First-principles data

* HfZr$_2$Se$_3$Te$_3$ [Cm, #8]: rVV10 calculated energy band gap 0.00 eV
* ScGaO$_3$ [R$\bar{3}$c, #167]: GGA-PBEsol (remark: doubtful: the cell is unstable against strain in DFT) C11 148.1 GPa, C12 408.8 GPa, C13 103.8 GPa, C33 242.7 GPa, C44 65.23 GPa
* In2Ga3SbAs4 [R3m]: SG4 lowest q = 0 optical phonon frequency ν$_{opt}$ (minus sign if imaginary) 25.23 1/cm
* sphalerite zinc selenide, -3% uniaxial strain parallel to [111]: GAM volume per atom 24.4 Å3/atom; vs lab value: unstrained ZnSe (F-43m): volume 22.55 Å³/atom (diffraction)
* Ba$_3$BPO$_3$ [P6$_3$/mmc, #194]: HISS calculated energy band gap 2.52 eV
* alpha-quartz GeO2 [P3121]: rigid-ion Morse (force field) volume per atom 16.6 Å3/atom; vs lab value: volume 13.54 Å³/atom (298 K, diffraction)
* ZrAuCl$_6$ [P$\bar{1}$, #2], ε$_{biax}$ = -3% in the (010) plane, all other strains zero: r2SCAN+D3(BJ) near-Fermi-level density of states (DOS, window half-width ≈ 0.2 eV) 0.558 states/eV per atom, energy relative to the unstrained structure 12.85 meV atom⁻¹, mean biaxial stress (tension positive) -2.962 GPa
* Sr$_4$SeS$_2$Te [Pmmm, #47]: PET-MAD-S 1.6 (machine-learned potential) volume per atom 30.9 Å3/atom
* Mg$_3$Pd$_4$Al$_2$ [P$\bar{3}$m1, #164]: GGA-PBEsol (remark: without LO-TO splitting) highest phonon wavenumber at q = 0 (without LO–TO splitting) 320 1/cm
* carbon diselenide (CSe$_2$) [C2/c, #15]: DFT-LDA (remark: without LO-TO splitting) highest phonon wavenumber at q = 0 (without LO–TO splitting) 1229 1/cm
* NaLi2AgHfS4 [P-42m]: GW (G0W0 from r2SCAN) calculated energy band gap 4.34 eV
* In$_2$Ga$_3$As$_5$ [Imm2, #44]: GGA-PBEsol formation energy per atom -0.25 eV atom⁻¹
* TaWS4 [P1]: r2SCAN+D3(BJ) near-Fermi-level density of states (DOS, window half-width ≈ 0.4 eV) 0.398 states/eV per atom
* Cs$_2$K$_2$ZnP$_2$ [R$\bar{3}$m, #166], (11$\bar{2}$0)-plane biaxial strain: -0.75%: r²SCAN volume per atom 38.3 Å3/atom
* ZrPtGa [P6$_3$/mmc, #194], +1.5% uniaxial strain parallel to [11$\bar{2}$0]: r²SCAN lowest q = 0 optical phonon frequency ν$_{opt}$ (minus sign if imaginary) 47.23 1/cm
* CoPtGe [F$\bar{4}$3m, #216]: optB86b-vdW formation energy per atom -0.18 eV atom⁻¹
* Mg$_2$CdZnSe$_4$ [Cm, #8], (001)-plane biaxial strain: -1.6%: GGA-PBEsol static dielectric constant 8.7
* V$_6$C$_3$N$_2$ [C2/m, #12]: GGA-PBEsol volume per atom 9.3 Å3/atom
* Ca3As2P [P-62m], +0.75% uniaxial strain along [0001]: r²SCAN (remark: without LO-TO splitting) highest phonon wavenumber at q = 0 (without LO–TO splitting) 406 1/cm
* WV2N [C2/m]: HISS near-Fermi-level density of states (DOS, window half-width ≈ 0.2 eV) 0.452 states/eV per atom, average Fermi velocity 5.688 10⁵ m/s
* Cu$_2$AlBSe$_4$ [I$\bar{4}$, #82], +3% uniaxial strain parallel to [001]: GW (G0W0 from r2SCAN) calculated energy band gap 2.20 eV
* Nb$_3$Ru$_4$Ag [I4/mmm, #139]: SevenNet-0 (machine-learned potential) volume per atom 16.1 Å3/atom
* AgCuPS$_4$ [I$\bar{4}$, #82], (001)-plane biaxial strain: -4.5%: HSE calculated energy band gap 0.00 eV
* rubidium hydrosulfide (RbHS) [P2$_1$/m, #11], (010)-plane biaxial strain: -0.75%: HSE calculated direct band gap 4.264 eV
* iron platinum (FePt) [Fddd, #70]: PBEsol+DMFT calculated energy band gap 0.00 eV; vs lab value: FePt (P4/mmm): band gap 0 eV (metallic, no gap)
* Sc$_2$PdAu [Fm$\bar{3}$m, #225]: r²SCAN formation energy per atom -0.90 eV atom⁻¹
* NbAu4 [I4/m]: PET-OMat-S (machine-learned potential) Hill-averaged shear modulus G$_H$ 32.25 GPa, Hill-averaged Young's modulus 90.20 GPa, C11 176.5 GPa, C12 128.3 GPa, C13 137.5 GPa, C33 175.1 GPa
* AuInS$_2$ [R$\bar{3}$m, #166]: GGA-PBEsol calculated energy band gap 0.77 eV
* LaThN$_2$I [P2$_1$/m, #11], under an applied pressure of 1 GPa: r2SCAN+SOC volume per atom 25.5 Å3/atom
* Nb$_4$Ru [R$\bar{3}$m, #166]: rev-vdW-DF2 near-Fermi-level density of states (DOS, window half-width ≈ 0.4 eV) 0.695 states/eV per atom
* ZrPt$_2$S$_2$Te$_4$ [P3m1, #156]: M06-SX calculated energy band gap 0.00 eV
* TaMo$_4$W [Amm2, #38]: PET-OMat-S (machine-learned potential) bulk elastic modulus 250 GPa